DFT results

Stillinger-Weber (force field) gives CdHg5Se3S3 [Pm] a B0 of 59 GPa.
PBE gives Al incorporated on the Si sublattice (Al_Si) (site 1 of 3) in SnSiGe₂ [Pm] (substituted fraction x = 1/6) a substitutional energy of -0.05 eV.
PBE predicts that a 2D form of HfSn₂STe₅ (remark: doubtful) has a workfunction of 5.06 eV.
LDA predicts that neutral Cu in an interstitial position (Cuᵢ) in Ge₃Si [P3m1] (36-atom supercell, Ge-rich conditions) (remark: doubtful: it includes the strain energy of another functional's geometry) has a defect formation enthalpy ΔHf of 1.27 eV.
PBE gives Hg₂STe [R3m] a density of electronic states g(E) within roughly 0.2 eV on either side of the Fermi level of 0.080 states/eV per atom.
r2SCANh predicts that In5GaSbAs5 [Cm] (remark: doubtful: it includes the strain energy of another functional's geometry) has an In₅GaAs₆–In₅GaSb₆ mixing energy (Cm endmembers as reference) of 11.93 meV per atom.
r2SCAN predicts that K2S [Fm-3m] has a cell volume per atom of 33.9 Å3/atom. In experiments on it, the volume is 33.65 Å³/atom (diffraction).
PBE gives the (100) surface of AgTe2Se [I4/mmm] (5.8 Å film) a density of electronic states g(E) within roughly 0.2 eV on either side of the Fermi level of 0.379 states/eV per atom.
AM05 gives the (112̄0) surface of WC-type MoC (8.7 Å thick) (remark: doubtful: it includes the strain energy of another functional's geometry) a surface formation energy of 3.63 J/m2.
PBE gives zeta-Fe2N-type CV₂ a formation energy from the elements of -0.54 eV per atom. Measurements on CV2 (phase not stated) find a formation enthalpy of -147.4 kJ/mol.
MACE-MPA-0 (machine-learned potential) predicts that CrFeCoZn [F4̄3m] has a cell volume per atom of 12.6 Å3/atom.
PBE predicts that Ga₄BiSb₃ [I4mm] has a B0 of 27 GPa.
r2SCAN+rVV10 gives the (100) surface of GeSiN₂O [P2₁] (4.8 Å thick) a calculated band gap of 3.27 eV.
PBE predicts that the neutral Sn vacancy (V_Sn) in GeSnO₄ [P2₁/c] (36-atom host supercell) has a total spin magnetic moment of the cell of 3.926 Bohr magnetons and a maximum local spin moment of 0.557 Bohr magnetons.
PBE+D3(BJ) gives the neutral S vacancy (V_S) in 2H-TaS₂ (24-atom supercell, S-rich conditions) a defect formation enthalpy ΔHf of 2.95 eV.
PBE+D4 gives the (101̄0) surface of 6H-ZnS (4.4 Å thick) a calculated minimum direct band gap of 0.772 eV. When bulk ZnS (6H, P63mc) is measured, the band gap is 3.84 eV.
PBE gives the neutral Al vacancy (V_Al) in MnAl₂O₄ spinel [Fd3̄m] (28-atom simulation cell, with respect to the elemental phases) a defect formation enthalpy ΔHf of 6.59 eV.
CHGNet 0.3.0 (machine-learned potential) gives the (001) surface of rock-salt InN [Fm3̄m] (11.6 Å thick) a surface formation energy of 0.19 J/m2.
PBE predicts that the (101̄0) surface of Sn₂PbS₃ [P3̄m1] (7.2 Å thick) has a surface formation energy of 0.22 J/m2.
r2SCAN gives the (110) surface of cubic GaAs (6.1 Å thick) a surface formation energy of 0.77 J/m2. Measurements on it find a surface energy of 0.86 J/m² (zinc-blende, (110) face).
rVV10 gives a 2D form of BAs [Fmm2] (4-layer) (remark: doubtful) a calculated minimum direct band gap of 0.471 eV. In experiments on bulk BAs (F-43m), the smallest direct gap is 4.12 eV (298 K, ellipsometry).
PBEsol gives CuZnS₂ [P3m1] (at a (0001) biaxial strain of +2%) a cell length a of 3.741 Å and a c-axis lattice parameter of 6.088 Å.
rev-vdW-DF2 predicts that a sheet of Hf3ZrSe8 [P2/m] (2 layers) has a cleavage energy Ecl of 0.36 J/m2.
rev-vdW-DF2 predicts that V substituting for Ta in TaWS4 [P-6m2] (1 in 4) has a cell length a of 3.227 Å, a c-axis lattice parameter of 12.24 Å, a mean dopant-site bond length (CN = 6) of 2.387 Å and a change in average atomic volume of -1.352 %.
PBE+D3(BJ) gives NbWS4 [Cm] a cell volume per atom of 17.8 Å3/atom.
MACE-MPA-0 (machine-learned potential) gives a rubidium dopant on a potassium site in KCl (substituted fraction x = 1/16) a substitutional energy of 0.06 eV.
PET-OMAD-S+D3(BJ) (machine-learned potential) predicts that a 2D form of WMoS₄ [Cm] (2-layer) has a cleavage energy Ecl of 0.94 J/m2.
rev-vdW-DF2 gives a 2D form of Sb₂OS₂ [C2/m] (2-layer) an E_vac − E_VBM of 5.41 eV.
PBE predicts that LaY₂Al₃O₉ [P3̄m1] has a calculated band gap of 3.03 eV.
PBE predicts that the (010) surface of Ta2O5 [Cmmm] (6.6 Å film) has a mean NN distance of 1.939 Å, a film thickness t from the outermost nuclear positions of 4.552 Å and a minimum nearest-neighbour distance of 1.892 Å.
PBE+U gives Sb substituting for Ti in geikielite (MgTiO3) [R-3] (1 in 8) a total spin magnetic moment of the cell of 0.999 Bohr magnetons and a maximum local spin moment of 0.211 Bohr magnetons.
PBE predicts that HfGeO4 [Cmmm] has a static k value of 21.9.